We ran DFT (LDA) on Cl8 Li6 Mg1 in Fm-3m (biaxially strained by -2.25% in the (110) plane) and found that its mean atomic volume is 16 Å³ per atom.

We ran DFT-PBE on As1 Ta1 in I4₁md and found that its K_0 is 176 GPa.

When Cd1 Cs1 Se3 Y1 in Cmcm is calculated with HSE06@PBE, the calculated E_g is 2.9 eV. As measured, Cd1 Cs1 Se3 Y1 (Cmcm) has an optical gap of 2.54 eV (for light along the 11.1 Å axis, at an unstated temperature, by optical absorption, on a single crystal).

We ran DFT (LDA) on C1 Cr3 Hf2 N4 in R-3m and found that its magnetic moment is 0.8 μB/atom.